formula  symmetry  system  method  remark  result  measured
In2PAs  Cm  -  GGA-PBEsol  -  E_form -0.19 eV per atom  -
C4 Cd1 N4 S4 Zn1  I-4  +2.4% [001] uniaxial strain, lateral dimensions fixed  HSE06@PBE  -  calculated energy gap 4.81 eV  -
Al4 Co2 Mo1 W1  Pmm2  (001) in-plane biaxial strain of -0.5%  vdW-DF-cx  not the ground state  D(E) averaged from about 0.2 eV below to about 0.2 eV above EF 0.813 states/eV per atom; spin polarization ratio near the Fermi energy 4.56 %; largest single-site spin moment (m_max) 0.495 Bohr magnetons  -
Cr1 Mo5 N8 Zr2  P2/m  under 3 GPa  r²SCAN  -  D(E) averaged from about 0.4 eV below to about 0.4 eV above EF 0.442 states/eV per atom  -
SrCaSn2O6  P4/mmm  -  SevenNet-l3i5 (machine-learned potential)  -  Hill shear modulus 82.86 GPa; VRH Young's modulus 209.2 GPa; C11 285.1 GPa; C12 79.03 GPa; C13 76.41 GPa; C33 286.2 GPa  -
Ga1 Se1 Te1 Tl1  Fmmm  -  GGA-PBE  -  density 6.627 g cm⁻³; mean distance to the closest neighbouring atom 2.751 angstrom; lattice parameter a 6.741 angstrom; cell parameter along the b axis 11.83 angstrom; lattice parameter c 12.08 angstrom; average nearest-neighbor distance at the 10-coordinate Tl site 3.543 angstrom  -
C5 Ge3 Si8  Pm  -  GGA-PBEsol  -  volume 13.3 A^3/atom  -
C1 In2 S1  R3m  -  SevenNet-0 (machine-learned potential)  -  lowest zone-center optical phonon frequency (negative if imaginary) 65.35 cm^-1  -
Ge1 O4 Si1  Cmmm  (001) in-plane biaxial strain of +3%  r²SCAN  -  volume 8.9 A^3/atom  -
P4 Se1 Ti2  P-6m2  -  PET-OMAD-S (machine-learned potential)  -  E_form -0.11 eV per atom  -
WMoCo3Ru3  P-6m2  at 5 GPa  LAK  -  D(E) averaged from about 0.2 eV below to about 0.2 eV above EF 0.602 states/eV per atom  -
Mo2 Si6 W1  C222  +1.6% uniaxial strain parallel to [010]  TPSS  -  volume 13.4 A^3/atom  -
Cl1 Cs1 I1 K1  R3m  [1-100], [0001] shear strain component = +3.38%  GGA-PBE  -  E(ε) − E(0) 1.349 meV atom⁻¹; shear stress σs 0.288 GPa  -
MgZnTe2  R3m  -  GW (G0W0 from PBE)  -  calculated energy gap 2.41 eV  -
Ga4Al2P3As3  Cm  -  GGA-PBEsol  -  calculated energy gap 1.01 eV  -
C4 Si1 Sn3  P-43m  -  TPSS  -  harmonic mean of the directional hole effective masses 0.548 m_0  -
MnPt2Ni9  P4/mmm  -  PET-OMat-S (machine-learned potential)  without LO-TO splitting  highest phonon wavenumber at q = 0 (without LO–TO splitting) 271 cm^-1  -
tungsten sulfoselenide  P-6m2  -1.5% uniaxial strain parallel to [11-20]  PBE+D3(BJ)  -  lattice parameter c 25.00 angstrom; density 8.861 g cm⁻³; mean distance to the closest neighbouring atom 2.455 angstrom; minimum distance from S to its nearest neighbors 2.405 angstrom; distance from sulfur to the furthest atom in its first coordination sphere 2.424 angstrom; average transverse strain 0.244 %  -
CdPbO3  Pm-3m  -  r²SCAN  doubtful  D(E) averaged from about 0.2 eV below to about 0.2 eV above EF 0.054 states/eV per atom  -
W  Im-3m  -4.5% biaxial strain in the (001) plane  GGA-PBE  -  volume 15.3 A^3/atom  unstrained W (Im-3m): volume 15.85 Å³/atom (298 K, diffraction)
Cr1 In1 O3  R3c  (11-20) in-plane biaxial strain of +1%  DFT-LDA  -  largest single-site spin moment (m_max) 3.023 Bohr magnetons  Cr1 In1 O3 (Pnma): ordered moment 2.5 μB (for Cr, at 1.5 K, by neutron diffraction, on a polycrystal)
Hf2 N5 Ti2 Zr1  Imm2  -  r²SCAN  -  distance from titanium to the furthest atom in its first coordination sphere 2.220 angstrom  -
Ni7 Ru1  Fm-3m  -  GGA-PBEsol  doubtful  total magnetic moment per atom 0.47 μ_B/atom  -
Hf3 O8 Sn1  P-43m  -  PBE0  -  calculated smallest direct gap 6.564 eV  -